First-principles data

At the DFT-PBEsol level, ZrAg (No. 221) shows a mass density of 8.470 g cm⁻³, a mean NN distance of 2.938 Å, a lattice parameter a of 3.392 Å and a minimum distance from Ag to any other atom of 2.938 Å.
At the PBE+D3(BJ) level, P-gold(I) bromide shows a mass density of 8.418 g cm⁻³, a lattice parameter a of 4.205 Å and a length of lattice vector c of 12.36 Å. When AuBr (P42/ncm) is measured, a = 4.296, c = 12.146 Å (diffraction). When AuBr (phase not stated) is measured, the density is 7.9 g/cm³.